{"compound": "InAgCs2Br3Cl3", "space_group": "Fmm2", "system": "neutral missing Cl atom (4-fold site), 30-atom cell", "method": "DFT (PBEsol)", "mean radial displacement of the defect's first coordination shell (positive outward) [Å]": 0.195, "largest displacement of a host atom [Å]": 0.215}
{"compound": "NbTaAg2O6", "space_group": "C2", "method": "DFT (PBE)", "direction-averaged hole mass mh (harmonic mean) [m_e]": 1.421}
{"compound": "epsilon-GaSe", "system": "2D sheet, 3 layers", "method": "PBE+D3(BJ)", "electron affinity (EA) [eV]": 4.04, "measured": "GaSe (phase not stated): electron affinity 3.35 eV"}
{"compound": "SnGeSi", "space_group": "P3m1", "method": "DFT (PBEsol)", "lattice parameter a [Å]": 4.163, "c [Å]": 10.22}
{"compound": "WGeSi (100)", "space_group": "I4mm", "system": "8.1 Å film", "method": "DFT-LDA", "density of states within about 0.2 eV of the Fermi energy [states/eV per atom]": 0.547}
{"compound": "HgGeO3", "space_group": "R32", "system": "N substituting for O (2-fold site), 1 in 18", "method": "rSCAN", "density of states within about 0.4 eV of the Fermi energy [states/eV per atom]": 0.155}
{"compound": "InRbBr4", "space_group": "P21/c", "method": "r2SCAN+D3(BJ)", "calculated energy band gap [eV]": 2.36}
{"compound": "MgSeO", "space_group": "R3", "system": "N dopant on an O site (site 2 of 2), 1 in 8", "method": "DFT (PBEsol)", "remark": "doubtful: the moment doesn't fit the electron count, so bands are partly filled on this k-mesh", "net spin magnetization integrated over the cell [μB]": 0.880, "largest atomic spin magnetic moment [μB]": 0.172}
{"compound": "SnSiO4", "space_group": "Cmmm", "system": "N substituting for O (4-fold site), 25% N", "method": "r2SCAN meta-GGA", "net spin magnetization integrated over the cell [μB]": 1}
{"compound": "NbTaNa2O6", "space_group": "C2", "method": "DFT (PBE)", "calculated energy band gap [eV]": 3.95}
{"compound": "MnFeNi", "space_group": "P3m1", "system": "neutral Fe-on-Mn antisite, 27-atom cell, from the pure elements", "method": "DFT (PBEsol)", "remark": "doubtful: the cells may be in different spin or electronic states, so their differences needn't come from the stated change", "defect formation enthalpy ΔHf [eV]": 0.12}
{"compound": "PtSnS4", "space_group": "P2/m", "system": "2D sheet, 2 layers", "method": "r2SCAN+rVV10", "electron affinity (EA) [eV]": 4.97}
{"compound": "Zn2PdAu (110)", "space_group": "Fm-3m", "system": "8.8 Å film", "method": "DFT (PBEsol)", "remark": "doubtful: it includes the strain energy of another functional's geometry", "surface energy [J/m²]": 1.20}
{"compound": "In2AsO5", "space_group": "P-1", "method": "MACE-MPA-0 (machine-learned potential)", "formation enthalpy [eV/atom]": -1.54}
{"compound": "InAl2As3", "space_group": "Imm2", "system": "(010) surface, 12.4 Å film", "method": "HSEsol", "electron affinity (EA) [eV]": 4.12}
{"compound": "KSrCO3F", "space_group": "P-6m2", "method": "r2SCAN meta-GGA", "formation enthalpy [eV/atom]": -2.62}
{"compound": "ordered TiSi0.5Ge0.5", "space_group": "P21/m", "method": "PET-MAD-S 1.6 (machine-learned potential)", "bulk elastic modulus [GPa]": 130}
{"compound": "IrScAs", "space_group": "P31m", "system": "neutral N in an interstitial position, 27-atom cell", "method": "DFT (PBEsol)", "density of states within about 0.4 eV of the Fermi energy [states/eV per atom]": 0.434}
{"compound": "ordered Ga0.5Al0.5P (11-20)", "space_group": "R3m", "system": "5.8 Å film", "method": "DFT (PBE)", "VBM depth below vacuum [eV]": 5.58}
{"compound": "RuTiO4", "space_group": "Cmmm", "system": "In dopant on a Ti site, 1 in 4", "method": "DFT (PBE)", "remark": "doubtful", "ΔE_sub [eV]": 4.98}
{"compound": "hexagonal LaCl3", "space_group": "P63/m", "method": "DFT (PBE)", "lattice parameter a [Å]": 7.596, "c [Å]": 4.373, "measured": "a = 7.48, c = 4.38 Å (Y(OH)3 type)"}
{"compound": "VNbLu2O8", "space_group": "I-4", "system": "Zr dopant on a Lu site (site 2 of 2), 1 in 4", "method": "DFT (PBEsol)", "c [Å]": 10.73, "mean distance between the dopant and its 8 nearest neighbours [Å]": 2.215, "per-atom volume change ΔV/V0 [%]": -2.329}
{"compound": "Sb2SeTe2", "space_group": "Pm", "system": "sheet, 2 layers", "method": "DFT-LDA", "remark": "doubtful", "electron affinity (EA) [eV]": 4.90}
{"compound": "B2 RuAl", "method": "DFT (PBE)", "calculated energy band gap [eV]": 0.00, "measured": "band gap 0 eV (metallic, no gap)"}